Computed values

DFT-r2SCAN gives InScSi2O7 in C2 a formation energy from the elements of -2.98 eV atom⁻¹.

revPBE predicts that a film, in (111) orientation, of CoSi2 (about 12 Å thick, with Cu for the outermost Si) (remark: doubtful) has a DOS within ~0.2 eV of EF of 0.457 states/eV per atom.

DFT-PBE gives the (010) surface of Ca2WN2 in C2/m (7.8 Å film) an average distance from each atom to its closest neighbor of 2.117 Å, a vertical distance between the film's topmost and bottommost nuclei of 5.235 Å and a minimum nearest-neighbour distance of 1.878 Å.

DFT (LDA) gives hexagonal close-packed Rh (remark: doubtful) a ⟨vF⟩ of 3.714 10⁵ m/s.

DFT-PBEsol predicts that CuGa2SiN4 in P-6m2 has a lattice parameter a of 3.190 Å, a c-axis length of 9.340 Å, a density of 5.791 g/cc, an average distance from each atom to its closest neighbor of 1.890 Å and a minimum nearest-neighbour distance of 1.842 Å.

HSE06+D3(BJ) gives the (10-10) surface of wurtzite BP in P63mc (8.3 Å film) a calculated E_gap of 1.44 eV. Experimentally, bulk BP (adamantine, F-43m) has a band gap of 2.0 eV (300 K).

DFT-PBEsol gives the (11-20) surface of SrSi2 in P-3m1 (5.9 Å film) a surface energy σ of 0.78 J m-2.

DFT-PBEsol predicts that ordered Al0.75Ga0.25P0.25As0.5Sb0.25 in Cm has a mean nearest-neighbour (NN) distance of gallium for a coordination number of 4 of 2.468 Å and a mean nearest-neighbour (NN) distance of aluminum for a coordination number of 4 of 2.492 Å.

MACE-MPA-0 (machine-learned potential) predicts that Sn substituting for Sc in AuScO2 in R-3m (1 in 7) has an energy of substitution of 4.71 eV.

HSEsol gives the (11-20) surface plane of ordered Si0.5Ge0.25Sn0.25 in P3m1 (4.1 Å film, hydrogen-capped) a calculated lowest direct band-gap energy E_dir of 3.669 eV.

DFT-PBEsol predicts that C substituting for N (next to 6 W) in W2MoN3 in P-6m2 (under +2% of biaxial strain in the (0001) plane, 1 in 12) has an energy of substitution of -0.39 eV.

HSE06@PBE gives the (110) surface plane of ordered Sn0.5Si0.5O2 in I41/amd (9.3 Å film) a calculated lowest direct band-gap energy E_dir of 3.388 eV.

DFT-PBEsol predicts that L21 InAu2Lu has a lattice parameter a of 6.810 Å, a density of 14.38 g/cc, an average distance from each atom to its closest neighbor of 2.949 Å and a mean nearest-neighbour (NN) distance of gold for a coordination number of 8 of 2.949 Å. Experiment gives it a = 6.822 Å (diffraction).

DFT-PBE gives Si2GeN4 in P21/m an ε(0) of 8.8.

DFT-PBEsol gives B2 TiCo in Pm-3m a DOS within ~0.4 eV of EF of 1.030 states/eV per atom, a spin polarization around the Fermi energy of 21.09 % and a maximum local spin moment of 0.840 Bohr magnetons.

PET-MAD-S 1.6 (machine-learned potential) gives WZrC in P3m1 a lowest optical-branch frequency at the BZ center (negative for an imaginary mode) of 120.4 cm^-1.